trirutile MgTa₂O₆, geometry optimized at the r²SCAN-D4 level / DFT (r2SCAN) / ion-clamped dielectric constant 4.68
perovskite KMgF₃ (Pm3̄m) / r²SCAN+D3 / ΔH_f -3.62 eV/atom
scheelite-type NaIO4 (I41/a) / r²SCAN+D3 / calculated lowest direct bandgap 2.67 eV
rock salt LiH / r²SCANh / bulk elastic modulus 36 GPa [experimental value: bulk modulus 36 GPa (NaCl)]
hexagonal YGa₂ (P6/mmm) / hybrid DFT (HSE06) / ΔH_f -0.75 eV/atom [experimental value: formation enthalpy -204.3 kJ/mol (powder, high-temperature direct synthesis calorimetry)]
In (I4/mmm) / MS2 / bulk elastic modulus 46 GPa [experimental value: bulk modulus 39.6 GPa (isothermal)]
rock salt AgCl (Fm3̄m) / HSE06+D3 / static ε_r 10.5 [experimental value: static permittivity 12.3 (at 2 MHz)]
rhombohedral CdCl₂ (R3̄m) / r²SCANh (remark: the highest polar mode's) / ν_TO(Γ) 208 1/cm
chalcopyrite CuInSe₂ / vdW-DF-cx / ΔH_f -0.38 eV/atom [experimental value: formation enthalpy -200 kJ/mol]
tetragonal SrMoO₄ / PBE+U (remark: of the electrons alone, at long wavelengths) / n 1.89 / double refraction 0.00113 [experimental value: refractive index 1.91 (at 589 nm)]
Cs2Ag2TiS4 (P42/mcm) / r²SCANh / calculated lowest direct bandgap 2.81 eV
monoclinic Ba₂V₂Te₂O₁₁ (P2₁/m) / B3LYP / lattice constant a 7.720 Å / b lattice parameter 7.791 Å / unit-cell edge length c 9.819 Å / interaxial angle β 94.23 degrees
Er₃Al₅O₁₂ garnet / r²SCAN+rVV10 / lattice constant a 11.904 Å [experimental value: a = 11.962 Å (garnet)]
vacancy-ordered double perovskite Rb2SnBr6 (Fm-3m) / HSEsol / lattice constant a 10.638 Å [experimental value: a = 10.58 Å (K2PtCl6 type)]
AgCd2GaS4 (Pmn21) / vdW-DF3-opt2 / mean atomic volume 23.4 Å³/atom [experimental value: volume 23.30 Å³/atom (293 K, diffraction)]
BiCu3O2(SeO3)2Cl (Pmmn) / r²SCAN+U+rVV10 / spin moment of copper 0.71 Bohr magnetons
tetragonal TlInTe₂ / vdW-DF3-opt2 / ΔH_f -0.34 eV/atom
orthorhombic CuFe₂S₃ / PBE+U / G_iso 13.8 GPa / aggregate Young's modulus 38.3 GPa / isotropic Poisson's ratio 0.393 / C11 79.8 GPa / C12 42.2 GPa / C13 45.8 GPa
cubic TbN (Fm3̄m) / PBE+D3 (remark: 4f levels left out) / calculated bandgap 0.00 eV
Pd2HfGa (Fm-3m) / hybrid DFT (HSE06) / ΔH_f -0.85 eV/atom
rhombohedral In(OH)₃ (R3̄) / HSE06+D3 / lattice constant a 11.237 Å / unit-cell edge length c 6.812 Å
tetragonal USi₂ (I4₁/amd) / optB88-vdW / spin moment of uranium 1.82 Bohr magnetons
double perovskite Ba₂NiWO₆ / optB86b-vdW (remark: in its own antiferromagnetic order) / net magnetic moment μ 0.00 μB per atom
ilmenite MgTiO₃ / rVV10 / lattice constant a 5.106 Å / unit-cell edge length c 14.026 Å [experimental value: a = 5.054, c = 13.898 Å (ilmenite, ceramic, hexagonal setting, X-ray diffraction)]
hexagonal Gd₅Si₃ (P6₃/mcm) / DFT (PBEsol) / mean atomic volume 24.5 Å³/atom [experimental value: volume 25.19 Å³/atom (diffraction)]
triclinic Rb₂In₂(Te₄O₁₀)(TeO₃)₂ (P1̄) / HSE06+D3 / calculated lowest direct bandgap 4.43 eV
CuCd(SeO3)2 (P21/c) / HSE06+D3 / ΔH_f -0.89 eV/atom
monoclinic Na₂In₂GeSe₆ (Cc), structure relaxed with r2SCAN+rVV10 / r²SCANh / calculated lowest direct bandgap 2.41 eV [experimental value: band gap 2.47 eV (monoclinic)]
wurtzite MgTe (P63mc) / r²SCAN0 / lattice constant a 4.568 Å / unit-cell edge length c 7.410 Å [experimental value: a = 4.54, c = 7.395 Å]
orthorhombic Co₂Si (Pnma) / vdW-DF-cx / ΔH_f -0.48 eV/atom [experimental value: formation enthalpy -27.6 kcal/mol (298 K, listed as formation energy)]
C15 HfZn2 (Fd-3m) / DFT (r2SCAN) / cohesive energy 3.39 eV/atom
rock-salt VO (Fm-3m) / B3LYP / Debye temperature θ_D 642 K [experimental value: Debye temperature 614 K]